With DFT-PBEsol, we obtain for Bi₄AsO₄I in C2/m, #12 ([001] axis strained uniaxially by -1.5%) a volume per atom of 19 Å^3/atom. With SevenNet-l3i5 (machine-learned potential), we obtain for La₂AsO₂ in I4/mmm, #139 a volume per atom of 21 Å^3/atom. Calculations on MnCoS (manganese cobalt sulfide) in P-43m, #215 with SevenNet-l3i5 (machine-learned potential) yield a volume per atom of 13 Å^3/atom. With SevenNet-l3i5 (machine-learned potential), we obtain for BaSrNb₂O₆ (barium strontium niobium oxide) in P4/mmm, #123 (under biaxial strain of +1% in the (100) plane) a volume per atom of 14 Å^3/atom. With DFT (LDA), we obtain for InGeSbTe₄ in I-4m2, #119 a volume per atom of 29 Å^3/atom. With MACE-MPA-0 (machine-learned potential), we obtain for Si₃CGe₂ in P3m1, #156 a volume per atom of 18 Å^3/atom. Calculations on HfZrGe2O8 in I-4 (+1.5% biaxial strain in the (001) plane) with DFT-PBEsol yield a volume per atom of 11 Å^3/atom. Calculations on Ni11Ge2Te4 in P4mm (at 2 GPa) with rVV10 yield a volume per atom of 16 Å^3/atom. With MACE-MPA-0 (machine-learned potential), we obtain for Mg₄Zn₃O₇ (magnesium zinc oxide) in R3m, #160 a volume per atom of 10 Å^3/atom. Calculations on alpha-sodium metaaluminate with DFT-PBEsol yield a volume per atom of 9 Å^3/atom. Calculations on zinc blende ZnO with vdW-DF2 yield a volume per atom of 13 Å^3/atom. When ZnO (P63mc) is measured, the volume is 11.90 Å³/atom (293 K, diffraction). Calculations on TaAg₃Sb₂O₉ in P-3m1, #164 with DFT (LDA) yield a volume per atom of 12 Å^3/atom.